Computed values

wurtzite ZnTe by PBEsol+D3(BJ) -> volume 27.0 Å³ per atom [experimental value: volume = 27.59 Å³/atom (diffraction)]
LiGaBr4 [Cmmm, orthorhombic] by PBE+D3(BJ) -> volume 25.1 Å³ per atom
MnFeTi2O6 [R3, rhombohedral] by SevenNet-l3i5 (machine-learned potential) -> volume 11.0 Å³ per atom
tetragonal perovskite BaTiO3 by PET-OMAD-S (machine-learned potential) -> volume 12.7 Å³ per atom [experimental value: volume = 12.85 Å³/atom (diffraction)]
Hf2ZrNbSi4 [Pmmm, orthorhombic], at 12 GPa by MACE-MPA-0 (machine-learned potential) -> volume 16.0 Å³ per atom
EuIr2Pb2 [P4/nmm] by PBE+U -> volume 24.4 Å³ per atom
LuTaO4 [P-4m2] by MACE-MPA-0 (machine-learned potential) -> volume 11.2 Å³ per atom [experimental value: LuTaO4 (P2/c): volume = 11.92 Å³/atom (diffraction)]
Ag2CuIn [P4/mmm, tetragonal] by DFT (LDA) -> volume 15.8 Å³ per atom
ordered Cd0.2Zn0.8Te [I-4m2, tetragonal], +1% biaxial strain in the (001) plane by bond-order (force field) -> volume 28.8 Å³ per atom
HfSTe [R3m, rhombohedral] by DFT-PBE -> volume 29.4 Å³ per atom
ordered Hf0.5Zr0.5O2 [Pc, monoclinic], -1% biaxial strain in the (010) plane by DFT-PBEsol -> volume 10.9 Å³ per atom
YAu2 [I4/mmm] by DFT-r2SCAN -> volume 20.9 Å³ per atom